First-principles data

We ran MACE-MPA-0+D3(BJ) (machine-learned potential) on CuO2Sn (C2/m) (biaxial ε_∥ = -4.5%, (010) plane) and found that its average volume per atom is 16.2 Å3/atom.
We ran r2SCAN meta-GGA on Cd5Hg2STe6 (Cm) and found that its average volume per atom is 33.8 Å3/atom.
We ran PET-OMat-S (machine-learned potential) on AgAu8 (I4/mmm) (ε_[110] = +1%, uniaxial) and found that its average volume per atom is 18.1 Å3/atom.
When Cd4MgS3Te2 (R3m) is calculated with r2SCAN meta-GGA, the average volume per atom is 28.8 Å3/atom.
When Sc3GeN (Pm-3m) (at 3 GPa) is calculated with r2SCAN meta-GGA, the average volume per atom is 16.1 Å3/atom.
When GeInMg2Sr (I4mm) (under 1.5 GPa) is calculated with PET-OMat-S (machine-learned potential), the average volume per atom is 25.2 Å3/atom.
When ScTe3 (Cmcm) is calculated with rev-vdW-DF2, the average volume per atom is 28.0 Å3/atom.
We ran rev-vdW-DF2 on GeIrPtSi (Pm) (biaxial ε_∥ = -1.5%, (010) plane) and found that its average volume per atom is 15.4 Å3/atom.
We ran SevenNet-l3i5 (machine-learned potential) on CaPb2Te3 (I4/mmm) and found that its average volume per atom is 34.8 Å3/atom.
When WZ gallium arsenide (biaxial ε_∥ = -3%, (11-20) plane) is calculated with HSE06 hybrid DFT, the average volume per atom is 21.9 Å3/atom. As measured, unstrained GaAs (F-43m) has a volume of 22.59 Å³/atom (diffraction).
We ran GGA-PBEsol on CdGe4Mg2O7 (R3m) and found that its average volume per atom is 15.3 Å3/atom.
We ran GGA-PBEsol on Mg2NiLi (Fm-3m) and found that its average volume per atom is 15.5 Å3/atom.
We ran r2SCAN-L on manganese aluminum (MnAl) (Pm-3m) (biaxial ε_∥ = -0.5%, (110) plane) and found that its average volume per atom is 12.5 Å3/atom.
When Ga3Sb2 (R-3m) is calculated with GGA-PBEsol, the average volume per atom is 22.4 Å3/atom.
When AgIMg2O6 (R3) (88% unlike-species pairs, R3 ordering) is calculated with SevenNet-0 (machine-learned potential), the average volume per atom is 12.0 Å3/atom.
When As6Ca4Cu8GeSi (I-42m) is calculated with r2SCAN meta-GGA, the average volume per atom is 17.3 Å3/atom.
We ran r2SCAN meta-GGA on B2Nb3 (P4/mbm) (ε_[110] = +2%, uniaxial) and found that its average volume per atom is 12.8 Å3/atom.
We ran r2SCAN+rVV10 on C7H8O2Te (P-1) and found that its average volume per atom is 10.4 Å3/atom.
We ran GGA-PBEsol on palladium diselenide (PdSe2) (Pa-3) (under 15 GPa) and found that its average volume per atom is 17.3 Å3/atom. Measurements on PdSe2 (Pbca) at ambient pressure find a volume of 21.20 Å³/atom (diffraction).
When BaHfO6SrV (F-43m) (without spin polarization) is calculated with WC, the average volume per atom is 12.8 Å3/atom.
When Co7Nb2 (C2/m) is calculated with MACE-MPA-0 (machine-learned potential), the average volume per atom is 12.3 Å3/atom.
When AgAu5P (P4/mmm) is calculated with DFT-LDA, the average volume per atom is 16.9 Å3/atom.
When UAgSn (P63/mmc) is calculated with GGA-PBEsol, the average volume per atom is 21.1 Å3/atom.
When Ir6MoNb (P-6m2) is calculated with r2SCAN meta-GGA, the average volume per atom is 14.7 Å3/atom.
When MoF3 (Pm-3m) is calculated with AM05, the average volume per atom is 17.0 Å3/atom. As measured, it has a volume of 14.81 Å³/atom (diffraction).
We ran GGA-PBEsol on Pt2YZn3 (P6/mmm) and found that its average volume per atom is 16.7 Å3/atom.
When AsP2SbSi2Zn2 (P1) is calculated with r2SCAN meta-GGA, the average volume per atom is 21.4 Å3/atom.
We ran HSE06 hybrid DFT on Cs2AuBi (Cmcm) (+3% biaxial strain in the (001) plane) and found that its average volume per atom is 46.7 Å3/atom.
When Pb4Se2Sn3Te5 (R3m) is calculated with GGA-PBEsol, the average volume per atom is 30.9 Å3/atom.
We ran r2SCAN meta-GGA on AgAuLi2Sb4 (P1) and found that its average volume per atom is 25.7 Å3/atom.
When C4H12Al2B12Cl12 (P21/c) (at 3 GPa) is calculated with r2SCAN+D4, the average volume per atom is 12.9 Å3/atom. When C4H12Al2B12Cl12 (P21/c) at ambient pressure is measured, the volume is 15.47 Å³/atom (100 K, diffraction).
When Ba2TlNbO6 (R-3) (+0.8% uniaxial strain along [0001]) is calculated with GGA-PBEsol, the average volume per atom is 14.8 Å3/atom.